Bi2Ca2Sr2Se [I4/mmm]
functional: PET-OMAD-S (machine-learned potential)
volume: 34.9 Å³/atom

PtCo3Ga4 [R3], spins ferromagnetic
functional: DFT (r2SCAN)
volume: 13.0 Å³/atom

Y2Si2O7 [Fd-3m], +0.5% [110] uniaxial strain
functional: DFT (r2SCAN)
volume: 10.1 Å³/atom
lab value: unstrained Y2Si2O7 (C2/m): volume 12.91 Å³/atom (100 K, diffraction)

AgAu5P [P4/mmm]
functional: DFT (r2SCAN)
volume: 17.9 Å³/atom

NiCo3Ge3Si [R3]
functional: DFT (PBEsol)
volume: 11.7 Å³/atom

Ir5Au [Cmmm], +2% biaxial strain in the (100) plane
functional: DFT (r2SCAN)
volume: 15.1 Å³/atom

FeNi3 [Pmmn], -2% (001) biaxial strain
functional: EAM (force field)
volume: 10.9 Å³/atom
lab value: unstrained FeNi3 (Pm-3m): volume 11.14 Å³/atom (diffraction)

Pb3Mg2S3Se2 [R-3m]
functional: WC
volume: 23.5 Å³/atom